First-principles data

NaSnN (sodium tin nitride) [P63mc, #186] by r²SCAN → cell volume per atom 18 A^3/atom; vs experiment: volume = 17.44 Å³/atom (220 K, diffraction)
BaNb3O6 (barium niobium oxide) [P-62m, #189] by r2SCAN+rVV10 → width of the transparency window above the lowest plasmon 1.56 eV, width of the hyperbolic energy window 0.42 eV, C* value in CIELAB colour space 9, L* colour parameter 55, CIELAB red–green component -2, b* component in CIE L*a*b* color space -8
LuNiOsH6 (lutetium nickel osmium hydride) [R3m, #160] by r²SCAN → formation energy -0.3 eV/atom
LiMg2Zr [P-6m2] by anisotropic Eliashberg theory in PBEsol → T_c (aniso. Eliashberg) 3.9 K
intermetallic Y3Zn11 [Immm, #71] by r2SCAN+rVV10 → density 6.80 g/cm^3, energy above the lowest-energy combination of other phases 0 meV atom⁻¹, E_coh per atom 2.64 eV/atom, density of states at the Fermi energy 0.40 per eV per atom
H2 La2 Se1 [P-3m1, #164] by r²SCAN → current spin polarization (I_maj − I_min)/(I_maj + I_min) 0.0 %, minimum plasma energy ħω_p over all directions 2.63 eV, free-carrier plasma frequency along the direction where it is highest 2.95 eV, ρ_0λ 37.0 10⁻¹⁶ Ω m², resistivity × electron MFP, best axis 34.5 10⁻¹⁶ Ω m², resistivity–mean free path product along the least favorable axis 38.4 10⁻¹⁶ Ω m²
CsZnIn2Sb3 (cesium zinc indium antimonide) [P42/mmc, #131] by r2SCAN+rVV10 → formation energy -0.3 eV/atom
GaO [Cmc21] by r2SCAN+rVV10 → cell volume per atom 15 A^3/atom
Ba1 N1 Nb1 O2 [Ima2, #46] by DD-r2SCANH with spin-orbit coupling → theoretical energy gap 1.1 eV; vs experiment: Ba1 N1 Nb1 O2 (Pm-3m): band gap = 2.0 eV (powder, diffuse reflectance)
Ba2Hg [I4/mmm] by r2SCAN+rVV10, for the best-conducting or the mean polarisation → lowest plasmon energy (best-conducting or mean polarization) 6.24 eV
RbHClF [Ima2] by r²SCAN → maximum electromechanical coupling coefficient k_t² 10.0 %, maximum longitudinal piezoelectric strain coefficient 28.5 pC/N, piezoelectric coefficient e_33 along the direction of its maximum 0.36 C m⁻², largest thin-film transverse piezoelectric coefficient e31,f 0.26 C m⁻², g_33,max 461.4 mV m/N, maximum piezoelectric energy-harvesting FOM (e31,f)²/(ε_0ε_r) 1.2 GPa
copper monoiodide [P4/nmm, #129] by optB86b-vdW → magnetic moment per atom 0.0 μB per atom